tetragonal ordered ZnSn$_{0.5}$Si$_{0.5}$As$_{2}$ (100) [I-42m], 8.5 Å slab by HISS => calculated minimum direct band gap 0.801 eV
orthorhombic BaSr$_{2}$O$_{3}$ [Immm] by HSE06 => calculated minimum direct band gap 3.942 eV
rhombohedral ordered In$_{0.6}$Ga$_{0.4}$P$_{0.2}$Sb$_{0.8}$ (11-20) [R3m], 6.6 Å slab by HSE06 => calculated minimum direct band gap 0.983 eV
rhombohedral CsPbAs [R3m] by r2SCAN+rVV10 => calculated minimum direct band gap 0.824 eV
K3In2Br5 [I4/mmm], (110) surface, 6.5 Å film by HSEsol => calculated minimum direct band gap 3.568 eV
Ra2TlTaO6 [Fm-3m], (110) surface, 6.0 Å film by r2SCAN => calculated minimum direct band gap 0.706 eV
2H-AgAlO$_{2}$ (10-10), 7.5 Å slab by HISS => calculated minimum direct band gap 4.410 eV
SrTa2O6 [C2/m] by HSE06 => calculated minimum direct band gap 5.833 eV; vs observed: SrTa2O6 (orthorhombic, Pnma): band gap = 4.4 eV
zinc-blende BP [F-43m], (110) surface, 19.2 Å film by r2SCAN+rVV10 => calculated minimum direct band gap 1.699 eV; vs observed: BP (F-43m): smallest direct gap = 4.25 eV (film, photo- and electroreflectance)
orthorhombic CsLi$_{2}$Sb (100) [Pmmn], 9.5 Å slab by LDA => calculated minimum direct band gap 1.206 eV
monoclinic ordered Hf$_{0.75}$Ti$_{0.25}$Se$_{2}$ [P2/m], 2D sheet, 1L by r2SCAN+D3(BJ) => calculated minimum direct band gap 0.398 eV
monoclinic ordered Hf$_{0.6}$Ti$_{0.4}$Se$_{2}$ [C2/m], 2D sheet, number of layers: 2 by r2SCAN+D3(BJ) => calculated minimum direct band gap 0.216 eV
monoclinic ordered Hf$_{0.5}$Zr$_{0.5}$SSe [C2/m] by HSE06+D3(BJ) => calculated minimum direct band gap 1.486 eV, hole effective mass m$_{h}$* harmonically averaged over directions 0.670 m₀
Rb2TeO2F4 [C2/m], (110) surface, 10.4 Å film by HISS => calculated minimum direct band gap 6.292 eV
triclinic KHSeO$_{3}$ [P-1] by HSE06 => calculated minimum direct band gap 6.010 eV
trigonal RaSb$_{2}$O$_{6}$ (11-20) [P-31m], 8.0 Å slab by r2SCAN => calculated minimum direct band gap 2.721 eV
rhombohedral MgPb$_{3}$S$_{2}$Se$_{2}$ (10-10) [R-3m], 3.6 Å slab by PBEsol => calculated minimum direct band gap 0.237 eV
monoclinic InGa$_{3}$Al$_{2}$N$_{6}$ (100) [C2], 9.6 Å slab by HISS+SOC => calculated minimum direct band gap 3.596 eV
MgCd3ZnTe5 [R3m], (11-20) surface, 9.0 Å film by HSE06 => calculated minimum direct band gap 2.426 eV
ZnHfN2 [R-3m], (11-20) surface, 6.6 Å film by HSE06 => calculated minimum direct band gap 2.853 eV
monoclinic InRhBr$_{6}$ [C2], 2D sheet, number of layers: 2 by rev-vdW-DF2 => calculated minimum direct band gap 1.649 eV
trigonal SnBr$_{2}$ [P-3m1] by HSE06 => calculated minimum direct band gap 2.740 eV; vs observed: SnBr2 (Pnma): band gap = 3.4 eV
tetragonal CaHI [P4/nmm] by rev-vdW-DF2 => calculated minimum direct band gap 3.381 eV
MgZnO2 [Pmma], (100) surface, 19.1 Å film by HSE06 => calculated minimum direct band gap 4.136 eV; vs observed: MgZnO2 (alloy, P63mc): band gap = 4.5 eV (film)
trigonal YSiTe$_{3}$ [P-31m] by optB88-vdW => calculated minimum direct band gap 1.043 eV
rhombohedral ordered Mg$_{0.8}$Zn$_{0.2}$Se [R3m] by N12-SX => calculated minimum direct band gap 3.112 eV, hole effective mass m$_{h}$* harmonically averaged over directions 0.537 m₀
tetragonal KLiZnTe$_{2}$ [I-4m2] by HSEsol => calculated minimum direct band gap 2.368 eV
trigonal MgZn$_{2}$N$_{2}$ [P-3m1] by TM => calculated minimum direct band gap 0.273 eV
tetragonal Mg$_{2}$ZnO$_{3}$ [P4/nmm] by HSE06 => calculated minimum direct band gap 4.931 eV
SnGe5 [Cmc21] by HISS => calculated minimum direct band gap 0.568 eV
TeAsI [P21/m], sheet, 2 layers by PBEsol+D3(BJ) => calculated minimum direct band gap 1.061 eV
CsPdTe [C2/m], (010) surface, 9.1 Å film by vdW-DF3-opt1 => calculated minimum direct band gap 0.213 eV